DFT results

Crystal	Space group	Case	Theory	Computed band gap [eV]	experimental value
Ir3Se2Te4	C2/m	(110) surface, 7.7 Å film	DFT (LDA)	0.00	-
In<sub>3</sub>AsSb<sub>2</sub>	Cmc2<sub>1</sub>	-	DFT-HSE06	0.00	-
ordered SrCuSi<sub>0.5</sub>Ge<sub>1.5</sub>	Pm	-	HSE12s	0.00	-
InGaTe<sub>5</sub>	Cmc2<sub>1</sub>	-	TPSSh	1.40	-
Ta<sub>5</sub>Ru<sub>6</sub>Cu(001) surface	Immm	film 13.1 angstroms in thickness	vdW-DF2	0.00	-
Sc<sub>5</sub>As<sub>3</sub>Se<sub>3</sub>	Pmm2	-	RS-DDH	2.13	-
ZrMoWO<sub>8</sub>	Cm	-	GW (G₀W₀@r2SCAN)	4.64	-
Fe<sub>5</sub>Co<sub>3</sub>Ni<sub>2</sub>	C2/m	-	SCAN+rVV10	0.00	-
MgTi<sub>5</sub>(11-20) surface	P-6m2	film 4.4 angstroms in thickness	HISS	0.00	-
ordered Hg<sub>0.25</sub>Zn<sub>0.75</sub>Se(11-20) surface	P3m1	film 8.1 angstroms in thickness	HISS	2.75	-
MgCN<sub>2</sub>	-	(11-20)-oriented film, ≈8 Å thick, Mg → Cd substitution at the outermost Mg sites	DFT-HSE06	3.69	-
Y<sub>4</sub>AuAl<sub>3</sub>(110) surface	P4/mmm	film 12.6 angstroms in thickness	DFT-HSE06	0.00	-
SnHfSe<sub>3</sub>	P2<sub>1</sub>/m	ultrathin sheet, thickness of 2 layers	N12-SX	0.53	-
ordered PbS<sub>0.5</sub>Se<sub>0.5</sub>	I4<sub>1</sub>/amd	-	HSEsol	0.70	PbS0.5Se0.5 (alloy, Fm-3m): band gap = 0.33 eV (300 K)
CuAgSiSe<sub>3</sub>	P1	-	DFT-HSE06	0.56	-
SrAg<sub>5</sub>In	-	(100)-oriented film, ≈7 Å thick, Ag → Au substitution at the outermost Ag sites	DFT-HSE06	0.00	-